Calculated properties

r2SCAN+U run on SrLaVO4 (strontium lanthanum vanadium oxide) (I4mm) finished: formation energy = -3.22 eV/atom
r2SCAN+U+rVV10 run on FrFeCl3 (francium iron chloride) (C2/c) finished: formation energy = -1.71 eV/atom
r2SCAN+U run on CrSbF4 (Pmn21) finished: formation energy = -2.29 eV/atom
r2SCAN+rVV10 run on BaSrAs2 (barium strontium arsenide) (P-62m) finished: formation energy = -1.30 eV/atom
r2SCAN+rVV10 run on CuAlCr4Te8 (copper aluminum chromium telluride) (F-43m) finished: formation energy = -0.44 eV/atom
r2SCAN+rVV10 run on 6R-tantalum diselenide (R3m) finished: formation energy = -0.93 eV/atom
r2SCAN+U run on Sr2BiFeO6 (strontium bismuth iron oxide) (P21/c) finished: formation energy = -2.19 eV/atom
r2SCAN+U run on Mn(NO3)2 (Pa-3) finished: formation energy = -0.80 eV/atom; vs experiment: Mn(NO3)2 (phase not stated): formation enthalpy -576.3 kJ/mol, or -0.6637 eV/atom (298 K)
r2SCAN run on neodymium stannate (Fd-3m) finished: formation energy = -2.79 eV/atom; vs experiment: formation enthalpy -2.884 eV/atom (drop solution calorimetry with the oxides' enthalpies)
r2SCAN run on zinc tetraphosphide (P41212) finished: formation energy = -0.15 eV/atom
r2SCAN+rVV10 run on (O2)PdF5 (P1) finished: formation energy = -0.91 eV/atom
r2SCAN run on sodium oxide (Fm-3m) finished: formation energy = -1.36 eV/atom; vs experiment: formation enthalpy -414.22 kJ/mol (298.15 K)
r2SCAN run on Ba5Ir2O9 (barium iridium oxide) (P321) finished: formation energy = -2.23 eV/atom
r2SCAN run on AgVTeO6 (P-31c) finished: formation energy = -1.41 eV/atom
r2SCAN run on double perovskite NaBa2ReO6 finished: formation energy = -2.55 eV/atom
r2SCAN run on BiTi8O7 (bismuth titanium oxide) (Cmmm) finished: formation energy = -2.46 eV/atom